## Ti4HfSiN2 in #187
PBEsol results
cell volume per atom: 13.2 Å³ per atom

## theta-TaN in P-6m2
rev-vdW-DF2 results
cell volume per atom: 10.7 Å³ per atom
expt.: volume = 10.78 Å³/atom (diffraction)

## Ru9Al in #187, (11-20) biaxial strain, ε = -1%
PET-OMat-S (machine-learned potential) results
cell volume per atom: 13.6 Å³ per atom

## MnCo2Zn3 in Cmmm, -0.5% biaxial strain in the (001) plane
PBEsol results
cell volume per atom: 12.0 Å³ per atom

## BiNO2F6 in #65
rev-vdW-DF2 results
remark: doubtful: two programs disagree under rev-vdW-DF2
cell volume per atom: 14.2 Å³ per atom

## C20H10N2 in #2, 4 GPa
r2SCAN+D3(BJ) results
cell volume per atom: 8.4 Å³ per atom
expt.: C20H10N2 (P-1) at ambient pressure: volume = 10.24 Å³/atom (100 K, diffraction)

## Pb2CaB6O12 in #148
mBEEF results
cell volume per atom: 12.7 Å³ per atom

## ZnHg4S2Se3 in #119
r²SCAN results
cell volume per atom: 26.7 Å³ per atom

## rock-salt barium oxide in #225
MACE-MPA-0+D3(BJ) (machine-learned potential) results
cell volume per atom: 21.3 Å³ per atom

## Nb2V3Mo in #166
PBEsol results
cell volume per atom: 15.2 Å³ per atom

## Mo3VS2Se6 in #156
rev-vdW-DF2 results
cell volume per atom: 19.5 Å³ per atom

## HfIrAu in Cmcm
r²SCAN results
cell volume per atom: 17.7 Å³ per atom

## RhPd3Cu4 in I4/mmm
MACE-MPA-0 (machine-learned potential) results
cell volume per atom: 13.7 Å³ per atom

## LuSc5Se4P4 in #2
PBEsol results
cell volume per atom: 21.6 Å³ per atom

## D019 Mn3Ge, +0.75% [0001] uniaxial strain
r²SCAN results
cell volume per atom: 14.2 Å³ per atom

## InAl7As7Sb in #8
HSE06 results
cell volume per atom: 24.2 Å³ per atom

## TaNbC2 in Pm
PET-MAD-S 1.6 (machine-learned potential) results
cell volume per atom: 11.2 Å³ per atom

## In4Al3N4Sb3 in #160
r²SCAN results
cell volume per atom: 20.3 Å³ per atom

## Y6IrO12 in R-3
r²SCAN results
cell volume per atom: 13.5 Å³ per atom

## ScPdAs2 in #129
HSE06 results
cell volume per atom: 17.6 Å³ per atom

## TiSSe in #24
optB88-vdW results
cell volume per atom: 26.5 Å³ per atom

## ScInAl2N4 in Cmmm, at 6 GPa
r²SCAN results
cell volume per atom: 10.1 Å³ per atom

## Ta4Mo3 in #139
PET-OMat-S (machine-learned potential) results
cell volume per atom: 17.0 Å³ per atom

## SiGe7 in P-4m2, at 6 GPa
PET-OMat-S (machine-learned potential) results
cell volume per atom: 21.5 Å³ per atom

## C15 YNi2
r2SCAN+rVV10 results
cell volume per atom: 14.9 Å³ per atom
expt.: volume = 15.26 Å³/atom (diffraction)

## carbon dioxide in #136, 6 GPa
optB88-vdW results
cell volume per atom: 10.8 Å³ per atom
expt.: CO2 (Pa-3) at ambient pressure: volume = 14.82 Å³/atom (150 K, diffraction)

## SrIr3Ga2 in #191
SevenNet-0 (machine-learned potential) results
cell volume per atom: 18.5 Å³ per atom

## calcium peroxide in #141
r²SCAN results
cell volume per atom: 16.8 Å³ per atom

## TaPt in #221
MACE-MPA-0 (machine-learned potential) results
cell volume per atom: 17.1 Å³ per atom

## W5Mo4 in #139, +1.5% [110] uniaxial strain
PET-OMAD-S (machine-learned potential) results
cell volume per atom: 15.6 Å³ per atom

## ZrHg2Sb in I-4m2, -1.6% biaxial strain in the (001) plane
LDA results
cell volume per atom: 20.7 Å³ per atom

## NdCuPb in #194
SevenNet-0 (machine-learned potential) results
remark: not the ground state
cell volume per atom: 24.7 Å³ per atom